Calculated properties

Crystal, Space group, System, lab value, Functional, Remark, Result
Ga2InN3, I-4m2, under biaxial strain of -1% in the (001) plane, -, CHGNet 0.3.0 (machine-learned potential), without LO-TO splitting, highest phonon wavenumber at q = 0 (without LO–TO splitting) 579 cm^-1
alpha-Si3N4, P31c, +2.4% biaxial strain in the (0001) plane, "unstrained Si3N4 (P31c): optical gap 5.6 eV (powder, diffuse reflectance edge)", PBE0@PBE, -, computed energy gap 6.38 eV
LiNa2CuSe2, P-6m2, -, -, HSEsol, -, "computed direct gap Eg,dir 1.466 eV"
TlAu2Y, Fm-3m, P = 1.5 GPa, -, PET-OMat-S (machine-learned potential), without LO-TO splitting, highest phonon wavenumber at q = 0 (without LO–TO splitting) 103 cm^-1
AlGaO3, R32, -, -, LDA, -, average volume per atom 8.9 A^3/atom
ordered Hf0.5Ti0.5O2, Pmmm, -, "Hf0.5Ti0.5O2 (orthorhombic, Pbcn): optical gap 3.42 eV (film, as deposited, indirect allowed transition, XPS Hf:Ti 0.48:0.52, optical absorption)", r2SCAN, -, computed energy gap 2.31 eV
In3Ga2AsN6, P3m1, -, -, PET-OMAD-S (machine-learned potential), -, lowest zone-centre optic mode frequency (negative when imaginary) 47.23 cm^-1
MnGa2Se4, I-42m, -0.8% biaxial strain in the (001) plane, -, SevenNet-0 (machine-learned potential), -, E(ε) − E(0) 0.613 meV/atom; average in-plane stress (tensile positive) -0.476 GPa
AlFeBi2O6, R3, under biaxial strain of +2.4% in the (11-20) plane, -, MACE-MPA-0 (machine-learned potential), -, E(ε) − E(0) 7.290 meV/atom; average in-plane stress (tensile positive) 3.769 GPa
B4 MgS, -, under biaxial strain of -0.8% in the (0001) plane, -, PBEsol, -, E(ε) − E(0) 0.796 meV/atom; average in-plane stress (tensile positive) -0.709 GPa
alpha-GeSe, -, "(100) in-plane biaxial strain of +2%, no out-of-plane cell relaxation", unstrained GeSe (Pnma): band gap 1.2 eV (optical), HSE06@PBE, -, computed energy gap 1.48 eV
ordered W0.75Mo0.25O3, I4mm, under biaxial strain of -3% in the (001) plane, -, PBEsol, -, a-axis lattice constant 7.299 Å; cell length c 8.171 Å; calculated density 6.405 g/cm³; average nearest-neighbor distance 1.799 Å; shortest center-to-vertex distance in the O coordination polyhedron 1.715 Å; distance from oxygen to the furthest atom in its first coordination sphere 1.870 Å
ordered In0.5Al0.5Sb, P3m1, -, -, PBEsol, -, mh* (harmonic average over directions) 0.084 m₀
NbScCa2O6, P4/mmm, -, -, r2SCAN+rVV10, doubtful, mh* (harmonic average over directions) 1.380 m₀
HfTe, P-6m2, -, -, SevenNet-0 (machine-learned potential), -, average volume per atom 23.4 A^3/atom
NiFe4Mn3, C2/m, -, -, PBE, doubtful, net magnetic moment μ 1.66 Bohr magnetons per atom
ordered PbZr0.5Ti0.5O3, P4mm, -, -, PBEsol, doubtful: it includes the strain energy of another functional's geometry, E_f -2.44 eV atom⁻¹
α-LiAlO2, R-3m, -, -, vdW-DF-C09, without LO-TO splitting, highest phonon wavenumber at q = 0 (without LO–TO splitting) 723 cm^-1
GeBi4Te7, P-3m1, -, -, GFN1-xTB (tight binding), -, average volume per atom 28.9 A^3/atom
In6Se5S, -, sheet, -, PBE+D4, doubtful, valence band maximum below the vacuum level 5.99 eV
CdI2-type PtSe2, -, -, -, rSCAN, -, density of electronic states g(E) within roughly 0.2 eV on either side of the Fermi level 0.205 states/eV per atom
MnTe, Fm-3m, under biaxial strain of +1% in the (111) plane, unstrained MnTe (P63/mmc): volume 25.25 Å³/atom (diffraction), SevenNet-0 (machine-learned potential), not the ground state, average volume per atom 24.2 A^3/atom
CrMn3Mg3O8, C2/m, -, -, r2SCAN, -, net magnetic moment μ 0.09 Bohr magnetons per atom
TaNb3N4, R-3m, -, -, PBE, -, a-axis lattice constant 3.130 Å; cell length c 30.54 Å; calculated density 9.915 g/cm³; average nearest-neighbor distance 2.201 Å
ScBiO3, P4mm, P = 4 GPa, -, PBEsol, without LO-TO splitting, highest phonon wavenumber at q = 0 (without LO–TO splitting) 642 cm^-1
MnCr3Si4, R3, under biaxial strain of -0.8% in the (0001) plane, -, MACE-MPA-0 (machine-learned potential), -, average volume per atom 12.3 A^3/atom
WMoTe4, -, "sheet, -1.2% biaxial strain in its plane", -, PBE, -, conduction-band effective mass 0.48 m₀
ordered In0.75Ga0.25Te0.25Se0.75, P3m1, under +2.25% shear between [11-20] and [1-100], -, PBE+D3(BJ), -, E(ε) − E(0) 1.014 meV/atom; shear stress component 0.485 GPa
Al2GeSiO7, Cm, -, -, PBEsol, -, average volume per atom 10.6 A^3/atom
FeSbS4, P-6m2, -, -, PBE+D3(BJ), -, average volume per atom 18.9 A^3/atom
ordered Hf0.25Zr0.75O2, P-4m2, -, -, PBE, -, computed energy gap 4.13 eV
NiRu3, Cmc2_1, -, -, PBE, -, density of electronic states g(E) within roughly 0.2 eV on either side of the Fermi level 1.090 states/eV per atom